Simulation summary

FeO<sub>3</sub>Ra (P4/mbm); r2SCAN; density ρ: 8.21 g/cc; E<sub>hull</sub> (compound itself excluded from the hull): 109 meV/atom; energy of cohesion: 5.00 eV/atom
half-Heusler PbPdZr (F-43m); r2SCAN; calculated energy band gap: 0.4 eV
cubic perovskite AlO<sub>3</sub>Y; HSE06; calculated minimum direct band gap: 5.08 eV; density ρ: 5.48 g/cc; E<sub>hull</sub> (compound itself excluded from the hull): 139 meV/atom; vs expt.: AlO3Y (Pnma): density = 5.37 g/cm³ (298 K, Ce-activated)
As<sub>2</sub>CaZn<sub>2</sub> (P-3m1); r2SCAN+rVV10; modulus of elasticity in shear: 42 GPa; Young's modulus: 104 GPa
Sr9Cu2Zn4O14 (C2/m); HSE06; average volume per atom: 15 Å^3/atom; vs expt.: volume = 15.44 Å³/atom (diffraction)
quadruple perovskite CaCu3Mn4O12 (Im-3), double counting: following, kelvin: 600; PBEsol+DMFT at 600 K; relative DMFT spectral weight of the magnetic ions at the poorer gap edge (taken as 0 for no gap or a gap set by a wide band): 46 %
AsTiZr (I4/mmm); r2SCAN; average volume per atom: 18 Å^3/atom
rock-salt LaSb(100) surface; r2SCAN+rVV10; workfunction: 3.9 eV
Sc3GeN2 (P63/mmc); HSE06; calculated energy band gap: 0.0 eV
BaCuB2O5 (C2); r2SCAN+U; density ρ: 4.24 g/cc; E<sub>hull</sub> (compound itself excluded from the hull): 7 meV/atom
antiperovskite InNTi<sub>3</sub>; r2SCAN; modulus of elasticity in shear: 68 GPa; Young's modulus: 177 GPa
thortveitite-type Mn<sub>2</sub>O<sub>7</sub>P<sub>2</sub> (C2/m); r2SCAN+U; calculated energy band gap: 4.3 eV